Calculations on the Cd$_{5}$InSb$_{2}$As$_{3}$(11$\bar{1}$) surface in Cc, monoclinic with r2SCAN+rVV10 yield a surface energy of 0.64 J/m².
Calculations on ScB in R$\bar{3}$m, rhombohedral with r²SCAN yield a cell volume per atom of 13.7 Å³ per atom.
Calculations on Sr2LaAlO5 in Pbcm with r²SCAN yield a calculated smallest direct gap of 4.54 eV.
Calculations on CaScCF in R3m with r²SCAN yield an E$_{f}$ of -1.61 eV atom⁻¹.
Calculations on K7PbBi2B15O30 in R32 with r2SCANh yield a calculated smallest direct gap of 4.53 eV, a calculated SOC-corrected band gap of 3.79 eV, a volumetric mass density of 3.26 g cm⁻³ and a decomposition energy (negative if stable) of 21 meV/atom.
With r²SCAN, we obtain for WNi$_{3}$Cu$_{2}$ in Pmc2$_{1}$, orthorhombic a cell volume per atom of 11.6 Å³ per atom.
Calculations on Ca$_{2}$Cu$_{5}$N$_{3}$ in P2$_{1}$/m, monoclinic with r²SCAN yield a magnetic moment of 0.00 μ_B/atom.
With r²SCAN, we obtain for CuAlTeSe in Cc, monoclinic a cell volume per atom of 24.4 Å³ per atom.
With HSE06, we obtain for ZnGa$_{2}$Al$_{2}$As$_{4}$S in R3m, rhombohedral an E$_{f}$ of -0.61 eV atom⁻¹.
Calculations on CaLa$_{2}$Fe$_{3}$Ru$_{3}$Ge$_{6}$ in I$\bar{4}$m2, tetragonal (double counting: fixed, bands: r2scan, kelvin: 600) with r2SCAN+DMFT at 600 K with a fixed double counting, paramagnetic yield a DMFT spectral gap in the paramagnetic state of 0.0 eV.
With r2SCAN+rVV10, we obtain for CuAlSn$_{2}$P$_{4}$ in Pc, monoclinic an E$_{f}$ of -0.26 eV atom⁻¹.
With r²SCAN, we obtain for the MnCoRhSb(110) surface in F$\bar{4}$3m, cubic a workfunction of 4.39 eV.
With r²SCAN, we obtain for CaMgIn$_{2}$O$_{5}$ in Cmcm, orthorhombic a calculated band gap of 2.99 eV.
Calculations on YAl$_{3}$Se$_{6}$ in P1, triclinic with r2SCAN+rVV10 yield an E$_{f}$ of -1.28 eV atom⁻¹.
Calculations on CuAu$_{5}$Se$_{3}$ in Pnma, orthorhombic with r2SCAN+rVV10 yield a calculated smallest direct gap of 0.08 eV.
With r2SCAN+rVV10, we obtain for Co$_{2}$PdBi in I4/mmm, tetragonal a maximum magnetic moment on an individual atom of 1.90 μ_B, a net magnetization of 0.70 T, a modulus of the electron spin polarization P(E$_{F}$) of 53 % and a min(E$_{non}$-FM) − E$_{FM}$ of 25 meV per magnetic atom.
Calculations on Ga$_{2}$TaO$_{5}$ in Pnnm, orthorhombic with r²SCAN yield a magnetic moment of 0.00 μ_B/atom.
Calculations on CuSe$_{2}$O$_{5}$ in C2/c, monoclinic with r2SCAN+U+rVV10 yield a cell volume per atom of 13.5 Å³ per atom. In the lab, it shows a volume of 13.97 Å³/atom (292 K, diffraction).
With r²SCAN, we obtain for MnHf2TaN5 in C2 an E$_{f}$ of -1.43 eV atom⁻¹.
Calculations on MgZr3O4N2 in P1 with AFQMC on cohesion (against r2SCAN) yield an AFQMC correction to the cohesive energy of 0.11 eV atom⁻¹.
Calculations on TiTa$_{4}$C$_{4}$As in P6$_{3}$/mmc, hexagonal with r²SCAN yield a cell volume per atom of 12.1 Å³ per atom.
With r²SCAN, we obtain for GaHf$_{2}$O$_{4}$ in P1, triclinic a cell volume per atom of 12.6 Å³ per atom.
Calculations on the Fe$_{2}$AlB$_{2}$(110) surface in Pbam, orthorhombic with r²SCAN yield a workfunction of 4.45 eV.
With r2SCAN+U, we obtain for BaCuO$_{2}$ in I4$_{1}$/amd, tetragonal an E$_{f}$ of -1.91 eV atom⁻¹.
Calculations on AlB2-type CrB$_{2}$ (double counting: fixed, bands: r2scan, kelvin: 600) with r2SCAN+DMFT at 600 K with a fixed double counting, paramagnetic yield a DMFT spectral gap in the paramagnetic state of 0.0 eV, a largest persistent on-site moment along one axis in the paramagnetic DMFT solution of 1.03 μ_B and a maximum DMFT instantaneous local moment √⟨m_z²⟩ of 2.14 μ_B. In experiments on CrB2 (P6/mmm), the band gap is 0 eV (a metal, no gap).
With r²SCAN, we obtain for the CrFe$_{2}$P$_{3}$(111) surface in P2$_{1}$/c, monoclinic a surface energy of 1.72 J/m².
Calculations on Mn$_{2}$Ga$_{2}$AlSi in Pmm2, orthorhombic with r²SCAN (remark: the magnetic order is undecided) yield a maximum magnetic moment on an individual atom of 2.85 μ_B, a net magnetization of 0.00 T, a modulus of the electron spin polarization P(E$_{F}$) of 0.00 % and a min(E$_{non}$-FM) − E$_{FM}$ of -169 meV per magnetic atom.
With r²SCAN, we obtain for La2NbAg in Pmma a magnetic moment of 0.00 μ_B/atom.
With r²SCAN, we obtain for YPt$_{7}$In$_{2}$ in I4/mmm, tetragonal a volumetric mass density of 14.92 g cm⁻³, a cohesive energy of 5.41 eV atom⁻¹ and a DOS at the Fermi level of 0.468 per eV per atom.
Calculations on Ti$_{2}$TaVN$_{6}$ in Cmcm, orthorhombic with r²SCAN yield a volumetric mass density of 6.09 g cm⁻³, a decomposition energy (negative if stable) of 250 meV/atom, a cohesive energy of 6.23 eV atom⁻¹ and a DOS at the Fermi level of 0.03 per eV per atom.
With PBEsol, we obtain for Ni$_{7}$Zn in Fm$\bar{3}$m, cubic a calculated band gap of 0.00 eV.
With r2SCAN+U, we obtain for Na2FeMoO4 in No. 10 a bulk elastic modulus of 117 GPa.